Computed values

With DFT-r2SCAN, we obtain for the (11-20) facet of Mg3SSe2 [P63/mmc, no. 194] a surface energy of 0.67 J/m².

With DFT-r2SCAN, we obtain for the (112) facet of Al9Cu2Y3 [Immm, no. 71] a surface energy of 1.42 J/m².

Calculations on the (011) surface of MnNb35N18 [P1] with DFT-r2SCAN yield a surface energy of 2.49 J/m².

Calculations on bromellite (beryllia) with r2SCAN+U yield a volume of 6.8 Å³ per atom. Experimentally, it has a volume of 6.90 Å³/atom (diffraction).

With DFT-r2SCAN, we obtain for RbSrLa(PO4)2 [P64] a shear modulus of 44 GPa and a Young's modulus of 113 GPa.

Calculations on O5Ra3Si [I4/mcm, no. 140] with DFT-r2SCAN yield a net moment of 0.00 μB per atom.

With r2SCAN+U+rVV10, we obtain for the (101) facet of Cu2NaO4 [I41/a, no. 88] a work function of 5.32 eV.

With r2SCAN+rVV10, we obtain for InTe [Fm-3m] a density of 6.79 g/cm³, a cohesive energy of 2.97 eV/atom and a states at Fermi level of 0.445 per eV per atom. Experimentally, InTe (tetragonal, I4/mcm) has a density of 6.29 g/cm³.